First-principles data

Task: estimate the DFT-PBE result for the (010) surface plane of orthorhombic HfZr2CN2 in Immm (6.9 Å film).
Answer: work function 2.59 eV

Q: What does BLYP give for a (11-20)-cut slab of titanium monosulphide (TiS) (about 8 Å thick, with O for the outermost S)?
A: The work function is 2.35 eV.

Q: What does PBE+rVV10L give for a (001)-cut slab of nickel monosilicide (NiSi) (about 14 Å thick, with Pt for the outermost Ni)?
A: The work function is 4.72 eV.

Task: estimate the DFT-PBEsol result for the (001) surface plane of orthorhombic chromium monoboride (7.3 Å film) (remark: doubtful).
Answer: work function 4.68 eV
Measurements on CrB (Cmcm) find a work function of 3.03 eV (298 K).

Task: estimate the DFT-PBE result for the (110) surface plane of columbium (Nb) (4.6 Å film).
Answer: work function 4.06 eV
In the lab, it shows a work function of 4.63 eV ((110) face).

Q: What does DFT (LDA) give for the (0001) surface plane of hexagonal Ti3Ag in P63/mmc (7.2 Å film)?
A: The work function is 4.52 eV.

Task: estimate the DFT-PBEsol result for the (11-20) surface plane of hexagonal AlCu in P-6m2 (13.8 Å film).
Answer: work function 4.16 eV

Q: What does optB86b-vdW give for the (10-10) surface plane of trigonal PdCo2Si6 in P-3m1 (13.1 Å film)?
A: The work function is 5.03 eV.

Q: What does DFT-r2SCAN give for C substituting for P (site 1 of 2) in a sheet of Ge4P2BrCl (12.5% C) (remark: doubtful)?
A: The work function is 5.33 eV.

Task: estimate the DFT-r2SCAN result for As at the Te position (As_Te) (next to 3 Bi and 3 Sb) in a sheet of GeBiSbTe4 (6.25% As) (remark: doubtful).
Answer: work function 5.29 eV

Task: estimate the DFT (LDA) result for the (0001) surface of hcp Cd in P63/mmc (7.9 Å film) (remark: doubtful: the k-mesh, or the interpolation on it, may be too coarse).
Answer: work function 4.16 eV
Experimentally, Cd (P63/mmc) has a work function of 4.1 eV (value at 0 K).

Task: estimate the DFT-r2SCAN result for the (11-20) surface plane of rhombohedral dibarium nitride (Ba2N) in R-3m (11.8 Å film).
Answer: work function 2.10 eV